vdW-DF2 run on K2Mg(CO3)2 [R-3m] finished: volume = 12.6 Å³ per atom
HSE06+D3 run on Nb3Ir [Pm-3n] finished: net magnetic moment = 0.00 μB per atom
r2SCAN0 run on Yb [Fm-3m] finished: volume = 43.4 Å³ per atom [observed: Yb (P63/mmc): volume 41.63 Å³/atom (diffraction)]
DFT-PBEsol run on Re2C [P63/mmc] finished: formation energy = -0.12 eV per atom
DFT-HSE06 run on alpha-ThSi2-type LaSi2 [I41/amd] finished: volume = 21.7 Å³ per atom
HSEsol run on claudetite (As2O3) finished: calculated band gap = 5.11 eV [observed: band gap 4.0 eV (monoclinic)]
AM05 run on Cr5Ge3 [I4/mcm] finished: spin moment of Cr = 0.00 μB
HSE06, corrected for spin-orbit coupling run on cubic double perovskite Ba2YbTaO6 finished: calculated band gap = 4.68 eV
vdW-DF3-opt2 run on Cs4Ge(P2Se6)2 [Pca2_1] finished: volume = 31.0 Å³ per atom [observed: volume 32.01 Å³/atom (293 K, diffraction)]
r2SCAN+D4 run on Gd4GaSbS9 [Aea2] finished: calculated least direct gap = 2.55 eV [observed: band gap 2.41 eV (orthorhombic)]
PET-OMATPES (a learned potential that was trained on r2SCAN), at its own relaxed structure and not DFT's run on cubic Laves phase HfCo2 finished: formation energy = -0.29 eV per atom [observed: formation enthalpy -118.2 kJ/mol (298 K, direct synthesis calorimetry)]
optB86b-vdW run on Ba4Ru3O10 [Cmce] finished: bulk modulus = 109 GPa [observed: bulk modulus 113.3 GPa (X-ray diffraction to 5.4 GPa)]
DFT-r2SCAN run on ZrIr [Pm-3m] finished: formation energy = -0.85 eV per atom
DFT-PBE run on chalcopyrite ZnGeP2 [I-42d] finished: formation energy = -0.23 eV per atom [observed: formation enthalpy -96.7 kJ/mol]
DFT-r2SCAN run on 2-MnP4 [P-1] finished: lattice constant a = 5.102 Å, lattice constant b = 5.822 Å, lattice constant c = 5.853 Å, cell angle α = 107.23 degrees [observed: a = 5.861, b = 5.104, c = 5.836 Å (diffraction, on the paper's own axes)]
PBE+D3 run on chalcopyrite CuAlSe2 [I-42d] finished: formation energy = -0.57 eV per atom